DFT results

rev-vdW-DF2 gives AuAgCs2Te2 (space group Amm2) a volume of 37.7 A^3/atom.
DFT-LDA predicts that AlInZr2 (space group P4/mmm) has a volume of 19.4 A^3/atom.
Measurements on unstrained NbO (Pm-3m) find a volume of 12.44 Å³/atom (diffraction). DFT (PBEsol) predicts that NbO (space group Pm-3m) (+1% biaxial strain in the (110) plane) has a volume of 12.4 A^3/atom.
PET-MAD-S 1.6 (machine-learned potential) predicts that Ga2InB2Sb5 (space group R3m) has a volume of 25.3 A^3/atom.